Sb$_{2}$S$_{3}$ in Pnma, -0.75% uniaxial strain along [010] by PBE+D3(BJ) -> lowest optical phonon at the zone centre (negative if imaginary) 27.21 cm⁻¹
YAlO$_{3}$ in Imma by r²SCAN -> lowest optical phonon at the zone centre (negative if imaginary) 103.2 cm⁻¹
SiC in P3m1, +3% uniaxial strain along [0001], other dimensions held by PBEsol -> lowest optical phonon at the zone centre (negative if imaginary) 161.5 cm⁻¹, mean electronic relative permittivity 7.270, long-wavelength refractive index (mean over directions) 2.696, birefringence (extraordinary less ordinary index) 0.089; vs experimental value: unstrained SiC (6-layer polytype, P63mc): size of the birefringence 0.043 (at 589 nm, Thibault's sodium-light value); unstrained SiC (moissanite, P63mc): refractive index 2.69 (single crystal); unstrained SiC (phase not stated): electronic permittivity 6.7 (table mostly at 300 K)
PtAl$_{7}$ in Cmmm by EAM (force field) -> lowest optical phonon at the zone centre (negative if imaginary) 81.45 cm⁻¹
Cs$_{2}$AuScCl$_{6}$ in P$\bar{3}$m1 by PET-OMat-S (machine-learned potential) -> lowest optical phonon at the zone centre (negative if imaginary) -60.09 cm⁻¹
LiKTa$_{2}$O$_{6}$ in R3 by SevenNet-0+D3(BJ) (machine-learned potential) -> lowest optical phonon at the zone centre (negative if imaginary) 69.46 cm⁻¹
cubic perovskite SrHfO$_{3}$ by PBEsol (remark: doubtful) -> lowest optical phonon at the zone centre (negative if imaginary) -33.84 cm⁻¹
AlSc$_{2}$N$_{3}$ in P$\bar{3}$m1 by PET-OMat-S+D3(BJ) (machine-learned potential) -> lowest optical phonon at the zone centre (negative if imaginary) 184.4 cm⁻¹
LuScO$_{3}$ in R3m by MACE-MPA-0 (machine-learned potential) -> lowest optical phonon at the zone centre (negative if imaginary) 110.3 cm⁻¹
1T-SnSe2 in P-3m1, +3% biaxial strain in the (0001) plane by rev-vdW-DF2 -> lowest optical phonon at the zone centre (negative if imaginary) 121.7 cm⁻¹
Lu$_{2}$InGaO$_{6}$ in P$\bar{3}$m1 by MACE-MPA-0 (machine-learned potential) -> lowest optical phonon at the zone centre (negative if imaginary) -142.7 cm⁻¹
WS$_{2}$ in P6$_{3}$/mmc, +4.5% uniaxial strain along [1-100], other dimensions held by LDA -> lowest optical phonon at the zone centre (negative if imaginary) 23.30 cm⁻¹
ordered W$_{0.5}$Mo$_{0.5}$S$_{2}$ in P$\bar{6}$m2, at 6 GPa by PBE+D3(BJ) -> lowest optical phonon at the zone centre (negative if imaginary) 49.55 cm⁻¹, mean electronic relative permittivity 13.44, long-wavelength refractive index (mean over directions) 3.667
MoSeTe in P$\bar{6}$m2 by MACE-MPA-0+D3(BJ) (machine-learned potential) -> lowest optical phonon at the zone centre (negative if imaginary) 20.46 cm⁻¹
antiperovskite Ca$_{3}$PbO in Pm$\bar{3}$m, +1% uniaxial strain along [110] by r²SCAN -> lowest optical phonon at the zone centre (negative if imaginary) 94.08 cm⁻¹
ordered Sn$_{0.125}$Si$_{0.875}$C in Pm, +6.75% shear strain between [010] and [001] by r²SCAN -> lowest optical phonon at the zone centre (negative if imaginary) 125.9 cm⁻¹, mean electronic relative permittivity 7.024, long-wavelength refractive index (mean over directions) 2.650
PbSi5C6 in Cm by GFN1-xTB (tight binding) -> lowest optical phonon at the zone centre (negative if imaginary) 102.1 cm⁻¹
Al2O3 in R-3, +1% uniaxial strain along [0001] by PBE+D3(BJ) -> lowest optical phonon at the zone centre (negative if imaginary) 268.7 cm⁻¹, mean electronic relative permittivity 3.147, long-wavelength refractive index (mean over directions) 1.774, birefringence (extraordinary less ordinary index) -0.037; vs experimental value: unstrained Al2O3 (phase not stated): electronic permittivity 3.05, refractive index 1.76 (mean index); unstrained Al2O3 (sapphire, R-3c): size of the birefringence 0.0079 (single crystal, at 900 nm)
NbW$_{2}$ in I4/mmm, +1.6% biaxial strain in the (001) plane, other dimensions held by PET-MAD-S 1.6 (machine-learned potential) -> lowest optical phonon at the zone centre (negative if imaginary) 129.3 cm⁻¹
MoS$_{2}$, two-dimensional crystal, +3% uniaxial strain along a shortest lattice vector, other dimensions held by REBO (force field) -> lowest optical phonon at the zone centre (negative if imaginary) 280.3 cm⁻¹
ordered GaTe$_{0.5}$Se$_{0.5}$ in P$\bar{6}$m2 by r2SCAN+D3(BJ) -> lowest optical phonon at the zone centre (negative if imaginary) 18.17 cm⁻¹
GaSc3N4 in P-43m by PBEsol -> lowest optical phonon at the zone centre (negative if imaginary) 201.6 cm⁻¹, mean electronic relative permittivity 6.703, long-wavelength refractive index (mean over directions) 2.589, birefringence (extraordinary less ordinary index) 0.000
TiTa2WCo8 in P3m1 by MACE-MPA-0 (machine-learned potential) -> lowest optical phonon at the zone centre (negative if imaginary) 71.16 cm⁻¹
TiSi in Cmmm, +3% biaxial strain in the (001) plane by LDA -> lowest optical phonon at the zone centre (negative if imaginary) 142.5 cm⁻¹